DFT results

GaInO3 in R-3, no. 148 | PBEsol | a-axis length: 5.242 Å | lattice constant c: 14.12 Å | ρ_calc: 6.897 g/cm3 | average nearest-neighbour interatomic distance: 1.988 Å | mean interatomic distance between indium and its 6 nearest neighbouring atoms: 2.194 Å
TiS3 in P21/m, no. 11, substitutional Cl on the S site (Cl_S) (site 3 of 3), biaxial ε_∥ = +0.75% on (001), 8.33% Cl | PBE+D3(BJ) | a-axis length: 4.934 Å | cell parameter along the b axis: 3.400 Å | lattice constant c: 8.588 Å | mean nearest-neighbor distance d_NN of the dopant site: 2.533 Å | ΔV/V (per-atom volumes): -0.526 %
Cd2SnS3 in P-3m1 | r2SCAN | a-axis length: 3.948 Å | lattice constant c: 9.639 Å
L12 Au3Pd | PBE | a-axis length: 4.100 Å
HfNbC2 in P4/mmm | PBE | a-axis length: 3.230 Å | lattice constant c: 4.545 Å | ρ_calc: 10.35 g/cm3 | average nearest-neighbour interatomic distance: 2.272 Å | minimum distance between any two atoms: 2.272 Å
marcasite FeTe2 in Pnnm, no. 58 | PBE | a-axis length: 5.257 Å | cell parameter along the b axis: 6.254 Å | lattice constant c: 3.891 Å [lab value: a = 5.29, b = 6.27, c = 3.86 Å (on the paper's own axes)]
AlGaLa2O6 in I4/m, no. 87 | PBEsol | a-axis length: 5.388 Å | lattice constant c: 7.722 Å
C in Ia-3 | PBEsol | a-axis length: 4.452 Å
ordered Ta2Se0.5S0.5, two-dimensional structure | PBE | a-axis length: 3.362 Å | thickness t measured between outermost atomic centres: 7.108 Å
InRu6La2Si3 in Pmm2, no. 25, substitutional Y on the La site (Y_La) (next to 2 In, 2 La, 12 Ru and 4 Si), 1 in every 4 substituted | PBEsol | a-axis length: 3.691 Å | cell parameter along the b axis: 5.573 Å | lattice constant c: 9.984 Å | average nearest-neighbor distance at the 20-coordinate dopant site: 3.424 Å | ΔV/V (per-atom volumes): -1.323 %
alpha-Ge3N4, substitutional C on the N site (C_N) (site 1 of 4), 1 in every 16 substituted | PBEsol | a-axis length: 8.273 Å | lattice constant c: 5.986 Å | average nearest-neighbor distance at the 3-coordinate dopant site: 1.903 Å | ΔV/V (per-atom volumes): 1.195 %
TiAlHf2C4 in Pmmm, no. 47 | LDA | a-axis length: 3.156 Å | cell parameter along the b axis: 4.395 Å | lattice constant c: 6.338 Å